Calculated properties

According to DFT (PBEsol), the (0001) surface of Fe3Si (P63/mmc) (6.1 Å film) has a mean nearest-neighbour distance of 2.446 Å, a distance between the top and bottom atomic planes of the slab of 4.254 Å and a closest atom–atom distance of 2.442 Å.
At the r2SCAN+rVV10 level, the (1 1 0) face of WRh (P4/mmm) (7.7 Å thick film) shows a N(E) within ~0.2 eV of EF of 0.995 states/eV per atom.
According to DFT (r2SCAN), the (0 0 1) face of Sc3As2Se (Immm) (11.5 Å thick film) has a vacuum work function of 3.88 eV.
At the WC level, Cs4RhO4 (I4/m) (remark: not the ground state) shows a directionally averaged hole effective mass (harmonic mean) of 3.772 m_e and a largest single-site spin moment (m_max) of 1.522 Bohr magnetons.
At the PET-OMat-S (machine-learned potential) level, a neutral N vacancy (site 1 of 2) in Al5N4P (I-4m2) (50-atom simulation cell, with respect to the elemental phases) shows a defect formation enthalpy ΔHf of 4.47 eV.
According to BEEF-vdW, P incorporated on the Se sublattice in YSeF (Pnma) (site fraction 1/8) has a cell spin magnetic moment of 1.001 Bohr magnetons and a largest single-site spin moment (m_max) of 0.314 Bohr magnetons.
According to BLYP, Cr2Co3Ir3 (Fmmm) (remark: doubtful) has a N(E) within ~0.4 eV of EF of 1.127 states/eV per atom and a largest single-site spin moment (m_max) of 1.927 Bohr magnetons.
According to vdW-DF3-opt1, the (0 0 1) face of Na4SnSe4 (P-42_1c) (10.9 Å thick film) (remark: doubtful: it includes the strain energy of another functional's geometry) has a surface energy of 0.43 J m-2.
According to PET-OMat-S (machine-learned potential), Be incorporated on the Ni sublattice in L12 PtNi3 (Pm-3m) (site fraction 1/24) has a substitution energy of -0.75 eV.
At the DFT (r2SCAN) level, the (10-10) face of Hf2Mn3Ge (P6_3/mmc) (8.5 Å thick film) shows a total magnetic moment per atom of 1.47 μB/atom.
According to WC, Na (Im-3m) has a N(E) within ~0.4 eV of EF of 0.434 states/eV per atom, an arithmetic mean of the Voigt and Reuss shear moduli of 3.72 GPa, a VRH Young's modulus of 9.79 GPa, a C11 of 10.32 GPa, a C12 of 8.23 GPa and a C44 of 8.04 GPa. In the lab, it shows a shear modulus of 2.53 GPa, a Young's modulus of 6.8 GPa (bcc), a C11 of 7.4 GPa (bcc, 298 K), a C12 of 6.3 GPa and a C44 of 4.19 GPa (cubic, single crystal, 299 K).
At the r2SCAN+D3(BJ) level, a neutral O vacancy in LiScC2O6 (R-3) (30-atom supercell) shows a computed widest gap in the density of states around EF of 3.052 eV and a computed HOMO-LUMO gap of 3.052 eV.
At the rSCAN level, a neutral Mo antisite on the Hf site in HfMoSb (I4/mmm) (30-atom supercell) shows a N(E) within ~0.4 eV of EF of 0.414 states/eV per atom.
At the DFT (PBEsol) level, LaTaO4 (I4_1/a) shows an E_form of -3.31 eV atom⁻¹.
At the mBEEF level, the (11-20) face of KN3 (R-3m) (10.3 Å thick film) shows an electron affinity (EA) of 1.06 eV.
At the DFT (PBEsol) level, Cs2K2Mg4Sb3As (I4mm) shows a computed VBM–CBM gap of 1.02 eV.
At the SevenNet-0 (machine-learned potential) level, Ti4RhAg (P4/mmm) shows a V/N of 16.6 Å^3/atom.
At the DFT (PBEsol) level, NbRh2Cu (P4/mmm) shows a N(E) within ~0.4 eV of EF of 0.333 states/eV per atom.
According to PET-OMat-S (machine-learned potential), V substituting for Ti (site 1 of 2) in Ti4NbC3N2 (R-3m) (1 in 16) has a substitution energy of 1.25 eV.
According to PET-OMat-S (machine-learned potential), a neutral Si vacancy in Pd5Si (Cmcm) (36-atom cell, Si-rich) has a defect formation enthalpy ΔHf of 2.43 eV.
At the AM05 level, Si incorporated on the In sublattice in Ag2BiInS4 (Pmn2_1) (site fraction 1/4) (remark: doubtful: it includes the strain energy of another functional's geometry) shows a substitution energy of -0.02 eV.
According to DFT (PBEsol), a neutral Co antisite on the Fe site in Zr4FeCo (I422) (24-atom supercell) has a N(E) within ~0.4 eV of EF of 1.090 states/eV per atom.
According to hybrid DFT (HSE06), Bi incorporated on the Se sublattice in a sheet of ordered SnS1.5Se0.5 (site fraction 1/6) (remark: doubtful) has an electron affinity (EA) of 5.65 eV.
According to PET-OMat-S (machine-learned potential), CaZn2GaSi (I-4m2) has a frequency of the lowest Γ-point optical mode (negative values denote imaginary frequencies) of 59.15 cm^-1.
At the DFT (PBEsol) level, Hg2Zn8S2Te5Se3 (C2) shows an electron band mass of 0.06 m_e.
At the SevenNet-0 (machine-learned potential) level, P incorporated on the Sn sublattice in rock salt SnSe (site fraction 1/16) shows a substitution energy of 1.32 eV.
According to rev-vdW-DF2, a neutral Hf vacancy (site 1 of 2) in Hf3Zr2C4N (R-3m) (30-atom cell) (remark: doubtful: the cell's symmetry or starting geometry may have kept it from a lower structure) has a N(E) within ~0.4 eV of EF of 0.267 states/eV per atom.
At the DFT (PBEsol) level, Ru5Ni3 (C2/m) shows a N(E) within ~0.4 eV of EF of 1.277 states/eV per atom.
At the PET-OMat-S (machine-learned potential) level, the (1 0 0) face of WCo2Ni (I4/mmm) (5.4 Å thick film) shows a surface energy of 2.97 J m-2.
According to EAM (force field), the (10-10) face of WCo (R-3m) (6.2 Å thick film) has a surface energy of 2.26 J m-2.
According to DFT-LDA, a neutral Y vacancy (site 3 of 3) in Y5CS5 (P-1) (33-atom simulation cell, with respect to the elemental phases) (remark: doubtful: it includes the strain energy of another functional's geometry) has a defect formation enthalpy ΔHf of 5.06 eV.
At the hybrid DFT (HSE06) level, a neutral O vacancy (site 2 of 2) in Mg5NiO6 (C2/m) (36-atom supercell) (remark: doubtful) shows a computed widest gap in the density of states around EF of 2.048 eV.